Calculated properties

compound	space group	case	method	remark	result	measured
2H-CuAlO2	P63/mmc	-	DFT (r2SCAN)	-	compression modulus 188 GPa	CuAlO2 (R-3m): bulk modulus = 200 GPa (high-pressure X-ray diffraction)
Mg7Cd16Zn8WSe32	P1	-	r2SCAN+rVV10	-	compression modulus 55 GPa	-
CaV3O5	P21/m	-	r2SCAN+U	-	compression modulus 173 GPa	-
monoclinic CaAg3In2	C2/m, no. 12	-	DFT (r2SCAN)	-	net magnetization 0.00 Bohr magnetons per atom	-
tetragonal Mg2HfIn3(001) surface	P4/mmm, no. 123	-	DFT (r2SCAN)	-	surface energy per unit area 0.73 J/m²	-
arsenopyrite-type rhodium diantimonide	-	-	r2SCAN+rVV10	-	formation energy per atom -0.50 eV atom⁻¹	-
corundum-type Mg4Nb2O9	-	Na_{i} center	r2SCAN, against HSE06's band edges	-	donor depth below Ec 0.93 eV; deepest defect transition level, from the nearer of the VBM and CBM 0.93 eV	-
Heusler Pd2HfSn	Fm-3m	-	DFT (r2SCAN)	-	formation energy per atom -0.71 eV atom⁻¹	-
monoclinic Sr4Zr4O11	Pm, no. 6	-	DFT (r2SCAN)	-	V/N 14.7 Å3/atom	-
tetragonal ZrTiZn2(102) surface	P4/mmm, no. 123	-	DFT (r2SCAN)	-	vacuum work function 4.25 eV	-
tetragonal Fe5Al4Si(001) surface	P4/mmm, no. 123	-	DFT (r2SCAN)	-	surface energy per unit area 2.37 J/m²	-
rhombohedral Ca4N2HBr	R-3m, no. 166	-	the study of doping limits (r2SCAN, against HSE06's band edges)	-	n-type dopability limit below the conduction-band minimum (CBM) 0.44 eV; lowest Fermi level attainable by p-type doping, referenced to the VBM 1.39 eV	-
NiHf2N2	I4/mmm	(110) surface	DFT (r2SCAN)	on (110), next to Hf	dissociative adsorption barrier of gas-phase H2 (r2SCAN) 0.021 eV; energy barrier for H2 dissociation from the molecularly adsorbed state (r²SCAN) 0.23 eV; r2SCAN transition-state energy for H2 dissociation 0.02 eV	-
orthorhombic antimony selenide (Sb2Se3)	Pnma, no. 62	-	HSE06+D3	-	V/N 25.6 Å3/atom	volume = 27.09 Å³/atom (diffraction)
cubic Ta24W7Pt	Fm-3m, no. 225	-	DFT (r2SCAN)	-	net magnetization 0.00 Bohr magnetons per atom	-
rhombohedral Mn3CoSi4	R3, no. 146	-	DFT (r2SCAN)	-	compression modulus 186 GPa	-
cubic Ni5S8	F-43m, no. 216	-	DFT (r2SCAN)	-	formation energy per atom -0.40 eV atom⁻¹	-
monoclinic Na2Hg2Se3	C2/c, no. 15	-	hybrid DFT (HSE06)	-	calculated min. direct gap 1.14 eV	-
orthorhombic LuCuAl	Imma, no. 74	-	DFT (r2SCAN)	-	density ρ 8.46 g/cm^3; energy above the convex hull of competing phases 69 meV/atom; E_coh 4.35 eV atom⁻¹; density of states at the Fermi level 0.62 per eV per atom	-
TiSnO4	P-421m	-	r2SCAN+rVV10	-	density ρ 5.70 g/cm^3; energy above the convex hull of competing phases 41 meV/atom; E_coh 5.89 eV atom⁻¹	-
tetragonal K2BeSnTe4	I-42m, no. 121	-	hybrid DFT (HSE06)	-	calculated min. direct gap 1.68 eV; calculated Eg^SOC 1.25 eV	-
TbPdGa2	Cmcm	-	DFT (r2SCAN)	-	V/N 18.4 Å3/atom	-
Ti2V2C3	C2/m	(001) surface	DFT (r2SCAN)	-	surface energy per unit area 2.54 J/m²	-
orthorhombic Ca2MgZn2	Immm, no. 71	-	DFT (r2SCAN)	-	net magnetization 0.00 Bohr magnetons per atom	-